Simulation summary

NaLiGa$_{2}$Te$_{4}$(100) surface (space group I-4), slab thickness = 6.8 Å
functional: PBEsol
surface energy γ: 0.3 J/m^2

Zn$_{3}$SeTe$_{2}$ (space group Imm2)
functional: HSE06@PBE
computed smallest direct gap: 1.994 eV

InGaAlP$_{3}$(010) surface (space group Imm2), slab thickness = 8.0 Å
functional: PBEsol
IP: 5.4 eV

Cd$_{4}$HgTe$_{3}$Se$_{2}$ (space group Imm2)
functional: r2SCAN
formation energy per atom: -0.5 eV per atom

ScInN$_{2}$(100) surface (space group C2/m), slab thickness = 6.8 Å
functional: PET-OMat-S (machine-learned potential)
surface energy γ: 0.8 J/m^2

Mg$_{3}$ZnCd$_{6}$In$_{6}$ (space group P1)
functional: PET-OMat-S (machine-learned potential)
remark: doubtful: the cell and its end members may not have kept one structure
excess enthalpy over a mechanical mixture of Cm Mg$_{2}$Cd$_{3}$In$_{3}$ and Cm Zn$_{2}$Cd$_{3}$In$_{3}$: 3.551 meV/atom

Li$_{9}$Bi$_{2}$Sb(001) surface (space group Immm), slab thickness = 14.0 Å
functional: r2SCAN
surface energy γ: 0.5 J/m^2

ZnSiS$_{3}$(010) surface (space group Cc), slab thickness = 5.6 Å
functional: HSE06@PBE
computed VBM–CBM gap: 2.8 eV

Bi$_{2}$Te$_{3}$, nanosheet
functional: HSE06
electron affinity: 4.5 eV

1T-TaS$_{2}$
functional: rev-vdW-DF2
formation energy per atom: -1.2 eV per atom
measured: TaS2 (P63/mmc): formation enthalpy -354 kJ/mol, or -1.223 eV/atom (powder, Kubaschewski's thermochemical tables)

Nb₅TeSeS₂ (space group Cm, monoclinic)
functional: LAK
remark: doubtful: it includes the strain energy of another functional's geometry
excess enthalpy over a mechanical mixture of C2/m Nb$_{5}$Se$_{2}$S$_{2}$ and C2/m Nb$_{5}$Te$_{2}$S$_{2}$: 4.403 meV/atom

ZrHfO$_{4}$(100) surface (space group I-4m2), slab thickness = 4.0 Å
functional: PBE
mean NN distance: 2.007 angstrom
film thickness measured between the outermost atomic centers: 3.861 angstrom
shortest interatomic distance d$_{min}$: 1.952 angstrom

Te, film with its surfaces parallel to the (10-11) planes, around 15 angstroms thick, outermost tellurium swapped out for selenium
functional: PBEsol
work function: 5.6 eV

In2WO6 (space group P42/mnm), (001) surface, 14.5 Å film
functional: PBE
electron affinity: 3.5 eV

Zn$_{6}$SSe$_{5}$ (space group P3m1), neutral V$_\text{Se}$ center (site 5 of 5), 36-atom supercell
functional: PBEsol
average outward displacement of the defect's nearest neighbors: -0.318 angstrom
largest host-atom relaxation distance: 0.674 angstrom

Ni$_{2}$Cu$_{3}$ (space group R-3m), Pt$_\text{Ni}$ center, doped with 7.14% platinum
functional: PBEsol
remark: doubtful
net spin magnetisation per cell: 0.000 Bohr magnetons
largest atomic spin magnetic moment: 0.000 Bohr magnetons

Nb3Mo3C5N (space group P31m), Bi substituting for Nb, 11.1% Bi
functional: r2SCAN
mean density of states in a window of roughly ±0.4 eV centred on E$_{F}$: 0.427 states/eV per atom

CdHg$_{4}$ZnSe$_{6}$(010) surface (space group Cm), slab thickness = 6.4 Å
functional: Stillinger-Weber (force field)
surface energy γ: 0.5 J/m^2

Au3 K1 Rb2 Sb2 (space group R3̄m), Sr_K defect, site fraction 1/4
functional: PET-MAD-S 1.6 (machine-learned potential)
substitutional energy: -0.1 eV

zinc-blende BP
functional: SCAN
mean atomic volume: 12 A^3/atom
measured: volume 11.77 Å³/atom (diffraction)

Sn$_{2}$ZnO$_{3}$, neutral V$_\text{O}$ center (next to 1 Sn and 3 Zn) in a sheet, 36-atom supercell
functional: HSE06
computed largest spacing between adjacent energy levels near the Fermi level: 2.631 eV
computed energy gap between occupied and unoccupied states: 2.631 eV

TaAsBr (space group R3m), sheet, 4 layers
functional: PBE+D3(BJ)
mean NN distance: 2.603 angstrom
out-of-plane distance between the outermost atoms: 22.38 angstrom
mean spacing of neighbouring layers: 6.310 angstrom

CdZn2S3 (space group I-4m2), (100) surface, 7.9 Å film
functional: HSE06
computed smallest direct gap: 3.037 eV

TaSi$_{4}$C$_{5}$ (space group Cm)
functional: PBE
computed VBM–CBM gap: 0.0 eV